Crystal & Space group & Theory & Remark & Result & observed \\
\hline
NaSnP & No. 160 & HSE06 hybrid DFT & - & theoretical VBM–CBM gap 1.18 eV & NaSnP (P63mc): optical gap 0.95 eV (from a Tauc plot for an indirect gap, at an unstated temperature, by diffuse reflectance) \\
Li3Mg2TaO6 & Fddd & r2SCAN meta-GGA & - & volume per atom 9.2 Å^3/atom & - \\
Cd$_5$Zn(OH)S$_5$Cl & No. 11 & HSE06+D3 & - & volume per atom 21.5 Å^3/atom & - \\
KSr$_3$Cu$_3$Si$_5$ & No. 156 & r2SCAN+rVV10 & the magnetic order is undecided & maximum local magnetic moment 0.08 μ_B; μ_0M_s 0.03 T; unsigned degree of spin polarisation at E$_F$ 20 % & - \\
β1-Cu$_3$Al & No. 225 & r2SCAN meta-GGA & - & current spin polarization P (majority minus minority) 0.00 %; smallest principal value of the plasma frequency tensor 9.25 eV; intraband plasma frequency maximised over crystal directions 9.25 eV; ρλ 7.2 10⁻¹⁶ Ω m²; ρλ along the best axis 7.2 10⁻¹⁶ Ω m²; highest ρλ among the transport axes 7.2 10⁻¹⁶ Ω m² & - \\
Sc$_2$Mo$_6$N$_9$ & No. 193 & r2SCAN meta-GGA & - & magnetic moment per atom 0.00 Bohr magnetons per atom & - \\
niobium(V) oxide (Nb$_2$O$_5$) & No. 172 & r2SCAN meta-GGA & - & ΔE$_f$ -2.78 eV atom⁻¹ & Nb2O5 (phase not stated): formation enthalpy -455.2 kcal/mol (298 K, combustion calorimetry) \\
BiIn$_3$(BO$_3$)$_4$ & No. 167 & r2SCAN meta-GGA & - & rigidity modulus 64 GPa; E-modulus 169 GPa & - \\